DFT results

| Crystal | Symmetry | System | Functional | Remark | Result | observed |
|---|---|---|---|---|---|---|
| chalcopyrite CuAlTe2(110) surface | - | 6.4 Å thick | PBEsol | - | mean nearest-neighbour distance 2.549 Å; film thickness t from the outermost nuclear positions 4.880 Å; closest atom–atom distance 2.515 Å | - |
| ordered Sc0.8Al0.2N | No. 12 | - | SevenNet-0 (machine-learned potential) | - | formation energy -1.77 eV per atom | - |
| Sc2InAlN4 | P2/m | Sr substituting for Sc (site 1 of 2), under -0.5% of biaxial strain in the (001) plane (on the ordered crystal's own axes), 1 in 8 | HSE06 | doubtful | total spin moment ms of the cell 0.499 Bohr magnetons; highest spin magnetic moment among all atomic sites 0.061 Bohr magnetons | - |
| TaNbAsP(010) surface | No. 44 | 3.4 Å thick | PBE | - | mean nearest-neighbour distance 2.458 Å; film thickness t from the outermost nuclear positions 4.776 Å; closest atom–atom distance 2.416 Å | - |
| ordered MgS0.5Se0.5 | No. 115 | As at the Se position, 1 of 8 replaced | BLYP+D3(BJ) | - | total spin moment ms of the cell 1 Bohr magnetons; highest spin magnetic moment among all atomic sites 0.550 Bohr magnetons | - |
| zincblende GaBi | - | Sn at the Bi position, 1 of 16 replaced | r²SCAN | - | substitutional energy 0.12 eV | - |
| BaTe3 | No. 113 | - | PBEsol | - | cell parameter a 7.893 Å; c 4.241 Å; calculated density 6.538 g/cm^3; mean nearest-neighbour distance 3.128 Å; closest atom–atom distance 2.983 Å | a = 7.915, c = 4.43 Å |
| CoGa3(100) surface | No. 136 | 9.4 Å thick | PBE | - | work function Φ 4.39 eV | - |
| Nb2CO(11-20) surface | No. 187 | 7.5 Å thick | PBE | - | work function Φ 4.01 eV | - |
| AgP2BiS6 | - | Pb substituting for P (site 1 of 2) in a sheet, 1 in 6 | PBE | doubtful | work function Φ 5.93 eV | - |
| Sr2CuO4 | No. 139 | Zn at the Cu position, 1 of 5 replaced | LDA | - | cell parameter a 3.806 Å; c 12.09 Å; ⟨d⟩ from the doped site to its 6 NNs 1.959 Å; per-atom volume change ΔV/V0 0.858 % | - |
| LaTe | I4/mmm | - | r²SCAN | - | volume 34.2 Å3/atom | LaTe (Fm-3m): volume 33.22 Å³/atom (diffraction) |
| ordered Si0.5Ge0.5(10-10) surface | No. 166 | 6.9-Å-thick slab passivated with hydrogen | PBE | - | distance between the slab's top and bottom atomic planes, not counting H 5.767 Å; minimum pair distance r_min (H atoms omitted) 2.360 Å | - |
| WMoSe2Te2 | No. 6 | - | PBE0@PBE | - | computed electronic band gap 2.00 eV | - |
| Pd6SiGe2 | No. 143 | - | AM05 | - | density of states within about 0.4 eV of the Fermi energy 0.218 states/eV per atom; alloy formation enthalpy from the P31m parent compounds Pd2Si and Pd2Ge 7.372 meV atom⁻¹ | - |
| HfTi2N3 | P-3m1 | (10-10) surface, 7.9 Å film | PBEsol | - | surface energy per unit area 2.91 J m⁻² | - |